Compound & Symmetry & System & Functional & Atomic volume [Å^3/atom] & experiment \\
\hline
SnGeTe2 & R-3m & - & revPBE & 30.4 & - \\
β-tin silicon & I4$_1$/amd & +1% biaxial strain in the (001) plane & GFN1-xTB (tight binding) & 16.9 & unstrained Si (Fd-3m): volume = 20.02 Å³/atom (diffraction) \\